DFT results

WMoS4 (Pm) | PBE+D3(BJ) | computed band gap 0.8 eV [lab value: WMoS4 (alloy, P63/mmc): band gap = 1.4 eV (photoluminescence at ambient conditions)]
Ga2AsP (Cm), (010) surface, 11.7 Å film | HSE06@PBE | computed band gap 1.9 eV [lab value: bulk GaP0.5As0.5 (alloy, F-43m): band gap = 2.05 eV]